* Hf$_4$N$_3$ (100) surface [I4/mmm], 4.5 Å film: PBE surface energy 1.5 J/m2
* B3SbAs2 [Imm2], (010) surface, 20.9 Å film: SCAN electron affinity 4.7 eV
* Sn$_5$Ge$_4$Si [Cm], Sb-on-Sn substitution (site 3 of 5), 1 in 15: PBE+D3(BJ) density of states within about 0.4 eV of the Fermi level 0.147 states/eV per atom
* PbSnSSe [R3m], (11-20) surface, 4.2 Å film: revTPSS ionization potential 4.7 eV
* VCl3, sheet: PBEsol mean distance to the nearest neighbour 2.355 Å, height between the outermost atoms 2.703 Å, lattice constant a 6.094 Å, mean distance from V to its 6 nearest neighbours 2.355 Å
* Cu$_3$Al$_2$ (001) surface [C2/m], 15.5 Å film: r2SCAN work function 4.4 eV
* Ge$_3$Si$_5$ [R3m], neutral Ge vacancy (site 2 of 3), 32-atom cell: GFN1-xTB (tight binding) calculated gap between filled and empty levels 0.000 eV
* LiNaClBr [R3m], Se-on-Br substitution, under -1.5% of biaxial strain in the (0001) plane, 1 in 7: HSE06 calculated widest gap near the Fermi level 4.084 eV, calculated gap between filled and empty levels 0.000 eV, net spin moment of the cell 1 μB, largest spin moment on one atom 0.535 μB
* hexagonal gallium(II) telluride, nanosheet, 1 layer: PBE+D3(BJ) mean distance to the nearest neighbour 2.565 Å, height between the outermost atoms 5.022 Å, lattice constant a 4.073 Å
* Hf$_3$ZrN$_4$Cl$_4$ [Cm], nanosheet, 2 layers: PBE+D3(BJ) ionization potential 6.6 eV
* SnGeSe2 [P21/m], sheet, 1 layer: HSE06@PBE calculated smallest direct gap 1.652 eV
* distrontium copper trioxide (010) surface [Immm], 4.0 Å film: PBEsol work function 3.1 eV
* LiCd$_5$O$_3$F$_5$ [R3m]: PBEsol calculated widest gap near the Fermi level 0.790 eV, calculated gap between filled and empty levels 0.790 eV
* hafnium zirconate [Pmma]: HSE03 calculated widest gap near the Fermi level 5.695 eV, calculated gap between filled and empty levels 5.695 eV
* SrAg$_2$Au$_3$ [Cmmm]: PBEsol density of states within about 0.4 eV of the Fermi level 0.360 states/eV per atom
* yttrium orthoniobate (001) surface [P2/c], 5.3 Å film: LDA (remark: doubtful: it includes the strain energy of another functional's geometry) surface energy 1.3 J/m2
* SnPb$_2$Si$_3$Ge$_6$ (10$\bar{1}$0) surface [P31m], 12.4 Å film: r2SCAN work function 4.2 eV
* Hf$_3$S$_5$Se [Cm]: rVV10 (remark: doubtful: it includes the strain energy of another functional's geometry) formation energy -1.6 eV/atom
* zinc-blende cadmium(II) selenide [F$\bar{4}$3m], neutral Se vacancy, 32-atom cell, Se-rich: MACE-MPA-0 (machine-learned potential) formation energy 2.8 eV
* Mg$_2$Zn$_2$SnGe$_3$O$_{12}$ [R3]: PBE electron effective mass 0.26 m_e
* NbW$_2$SiGe$_5$ (010) surface [Cm], 4.7 Å film: PBE density of states within about 0.2 eV of the Fermi level 0.616 states/eV per atom
* B$_4$N$_3$P (010) surface [Cm], 6.8 Å film: LDA (remark: doubtful: it includes the strain energy of another functional's geometry) surface energy 0.9 J/m2
* ZrPtSb$_2$Br$_2$ [Pm], nanosheet, 2 layers: r²SCAN+rVV10 (remark: doubtful: the cells may differ in a second way, such as a distortion that only some of them made, so their differences needn't come from the stated change) work function 4.9 eV
* WMoSi$_4$, slab cut parallel to the (100) plane, about 8 Å thick ({001} on the underlying tetragonal axes): PBE density of states within about 0.2 eV of the Fermi level 0.551 states/eV per atom
* TaRuNiAl (110) surface [P4mm], 4.2 Å film: PET-OMat-S (machine-learned potential) surface energy 1.8 J/m2
* InGaS$_2$ [R3m], nanosheet, 3 layers: revPBE+D3(BJ) (remark: doubtful) electron affinity 4.9 eV
* Li$_2$PbGeS$_4$ [I$\bar{4}$2m], Sb-on-Ge substitution, 1 in 4: PBEsol (remark: doubtful: the moment doesn't fit the electron count, so bands are partly filled on this k-mesh) calculated widest gap near the Fermi level 1.202 eV, calculated gap between filled and empty levels 0.000 eV [measured: undoped Li2PbGeS4 (tetragonal, I-42m): band gap = 2.41 eV]
* BeZnO$_2$ (11$\bar{2}$0) surface [P3m1], 5.9 Å film: HSE06 calculated band gap 4.2 eV
* KBiS2 [R-3m], (11-20) surface, 4.2 Å film: PBEsol+D3(BJ) surface energy 0.6 J/m2
* geikielite (magnesium metatitanate) [R$\bar{3}$]: PBE volume 11 Å³/atom [measured: volume = 10.25 Å³/atom (diffraction)]
* Hf$_3$Ge$_2$ [P4/mbm]: r2SCAN density of states within about 0.2 eV of the Fermi level 0.597 states/eV per atom
* PbSi2Ge2C5 [R3m]: PBEsol energy of mixing from PbSi4C5 and PbGe4C5 in the R3m structure 17.04 meV/atom